1. BaCuTe$_{2}$ (#129): GGA-PBE calculated band gap 0.00 eV
2. wurtzite-stannite Ag$_{2}$HgSnSe$_{4}$: r2SCAN+rVV10 formation energy -0.26 eV per atom
3. Rb2PbO3 (Cmc21): HSE06 calculated band gap 2.77 eV
4. KZr$_{3}$I$_{6}$ (#2), treated as non-magnetic: r2SCAN+D3 volume 34.7 Å³ per atom
5. TlTaB$_{2}$O$_{6}$ (#33): r²SCAN calculated band gap 4.26 eV
6. Eu$_{3}$SbN (#221): r²SCAN magnetic moment 4.20 μB per atom
7. FeClF2 (C2221): r2SCAN+U largest atomic moment 3.97 μB, magnetisation 0.00 T, lead of parallel spins over the best other order -117 meV per magnetic atom
8. BaCo$_{3}$Al$_{2}$O$_{7}$ (#8): r2SCAN+U volume 12.3 Å³ per atom
9. TlFe(SO$_{4}$)$_{2}$ (#147): HSE06 calculated least direct gap 3.39 eV
10. K2CoO3 (C2/m): r2SCAN+rVV10 formation energy -1.50 eV per atom
11. K$_{2}$Ra$_{2}$V$_{3}$F$_{12}$ (#166): r2SCAN+rVV10 (remark: the magnetic order is undecided) magnetic moment 0.16 μB per atom
12. BeFeF4 (Cmcm): r2SCAN+U formation energy -3.00 eV per atom
13. rhombohedral LaAlO3 (R-3c): GGA-PBE calculated least direct gap 4.07 eV; vs measured: band gap 5.6 eV (single crystal, optical measurement)
14. Y(OH)$_{3}$·H$_{2}$O (#7): r2SCAN+rVV10 energy above competing phases 31 meV/atom
15. Ba$_{2}$CaPoO$_{6}$ (#12): r2SCANh calculated band gap 3.29 eV
16. hafnium fluoride (HfF$_{4}$) (#139): r²SCAN volume 13.2 Å³ per atom; vs measured: HfF4 (C2/c): volume 11.89 Å³/atom (diffraction)